First-principles data

Task: estimate the r2SCAN result for NS [Cmc21].
Answer: cell volume per atom 19 Å3/atom

Task: estimate the PBEsol result for Sc2CuGa [Fm-3m].
Answer: cell volume per atom 17 Å3/atom

Task: estimate the r2SCAN result for triclinic GeSi₂Se₆ [#1].
Answer: formation energy per atom -0.4 eV/atom

As measured, BaPb (Cmcm) has a formation enthalpy of -36 kcal/mol (298 K).
Task: estimate the r2SCAN+rVV10 result for orthorhombic BaPb [#63].
Answer: formation energy per atom -0.8 eV/atom

Task: estimate the r2SCAN result for rhombohedral CuCrS₂ [#160].
Answer: electron DOS mass 8.80 m0, electron effective mass in the lightest direction 1.65 m0, m*_e along the heaviest axis 44.36 m0, splitting between the lowest and next conduction bands at the conduction band minimum 0.69 eV, DOS effective mass m_d* for holes 1.78 m0 and smallest principal effective mass of holes 0.91 m0

Q: What does DD-RSH-CAM with spin-orbit coupling give for tetragonal BaTeS₂ [#113]?
A: The calculated E_gap is 2.2 eV.

Q: What does r2SCAN+rVV10 give for rhombohedral CsGeSbCl₆ [#146]?
A: The cell volume per atom is 35 Å3/atom.

Measurements on CdS (P63mc) find a band gap of 2.42 eV.
Q: What does HSE06 give for CdS [Pm-3n]?
A: The calculated E_gap is 2.3 eV.